DFT results

monoclinic ZrO2 in P21/c, (010) surface plane, thickness t = 5.2 Å | HSE06@PBE | VBM depth below vacuum 5.1 eV
ordered Sc2SeTe1.5S0.5, freestanding sheet | DFT (PBEsol) (remark: doubtful) | CBM depth below vacuum 5.1 eV
bcc W, (110) surface plane, thickness t = 4.5 Å | DFT (PBE) | electron work function 4.7 eV [observed: work function 5.25 eV (bcc, single crystal, (110) face, field emission retarding potential)]
tetragonal ZrSiO4 in I41/amd | DFT (PBE) | volume 11 Å³ per atom [observed: volume 10.94 Å³/atom (diffraction)]
rhombohedral TaNaO3 in R3c, (11-20) surface plane, thickness t = 11.0 Å | DFT (PBEsol) | average nearest-neighbor distance ⟨dNN⟩ 1.981 angstrom | distance between the top and bottom atomic planes of the slab 10.27 angstrom | shortest nearest-neighbor distance 1.804 angstrom
orthorhombic BaCl2 in Pnma, (001) surface plane, thickness t = 9.4 Å | DFT (PBEsol) | VBM depth below vacuum 6.9 eV
Re2B in I4/mcm | DFT-LDA | a-axis lattice constant 5.473 angstrom | unit-cell parameter c 4.547 angstrom
tetragonal Al2CuNi in P4/mmm, (110) surface plane, thickness t = 8.2 Å | DFT (PBEsol) | DOS within ~0.2 eV of EF 0.367 states/eV per atom
alpha-Sn in Fd-3m, (001) surface plane, d_slab = 10.0 Å, hydrogen termination | DFT (PBE) | VBM depth below vacuum 4.8 eV
CrAlO2Cl2 in Pmm2 | rev-vdW-DF2 | volume 15 Å³ per atom
trigonal ordered Zr0.5Ti0.5 in P-3m1 | optB86b-vdW (remark: doubtful: it includes the strain energy of another functional's geometry) | formation energy 0.1 eV per atom
HfZrO4 in I41/a, (110) surface, 3.5 Å film | DFT (PBE) | CBM depth below vacuum 2.7 eV